crystal	symmetry	case	observed	theory	calculated band-gap energy [eV]
SiC	P$\bar{6}$m2	nanosheet, 3 layers	bulk SiC (hexagonal, P63mc): band gap = 3.0 eV (293 K)	DFT-HSE06	2.84
ordered InSb$_{0.5}$As$_{0.5}$	P$\bar{4}$m2	-	InSb0.5As0.5 (alloy, zinc blende, F-43m): band gap = 0.11 eV (film, 5 K, magneto-infrared transmission)	DFT-PBE	0.00